First-principles data

crystal & space group & case & method & remark & result & experimental value \\
\hline
In3GaP4 & P-43m & - & GGA-PBE & - & ΔHf -0.3 eV/atom & - \\
trigonal LaYO3 (lanthanum yttrium oxide) & P3m1 & - & GGA-PBEsol & - & computed energy gap 4.0 eV & - \\
BiSb3Se2Te4 & Pm & sheet, 2 layers & rev-vdW-DF2 & - & computed energy gap 0.3 eV & - \\
trigonal HfN3Zr2 & P-3m1 & nitrogen-site carbon (site 4 of 4), 1 in 18 & SevenNet-l3i5 (machine-learned potential) & - & ΔE_sub 1.9 eV & - \\
orthorhombic AgAsCdO4 & Cmcm & - & MACE-MPA-0 (machine-learned potential) & - & ΔHf -1.1 eV/atom & - \\
L12 Ag3Au & - & (111) face, 7.2 Å film & GGA-PBE & - & work function 4.7 eV & - \\
In3SSb3Se2Te6 & - & 2D form & BLYP & doubtful & CBM depth below vacuum 5.1 eV & - \\
rhombohedral LiNaNbO6Ta & R3 & - & GGA-PBEsol & - & cell volume per atom 11 Å³ per atom & - \\
orthorhombic Al2ScV & Pmmm & (110) face, 4.6 Å film & RPBE & - & work function 3.8 eV & - \\
orthorhombic Al4CoCu2Ir & Cmm2 & cobalt-site nickel, 1 in 4 & vdW-DF-C09 & doubtful: it includes the strain energy of another functional's geometry & ΔE_sub 0.3 eV & - \\
tetradymite-type Sb2SeTe2 & R-3m & As substituting for Te, 1 in 14 & LDA & doubtful: it includes the strain energy of another functional's geometry & ΔE_sub 0.7 eV & - \\
α-cadmium indium selenide & - & - & HSE06 & - & computed energy gap 1.7 eV & band gap 1.55 eV (photocurrent spectral response in a photoelectrochemical cell) \\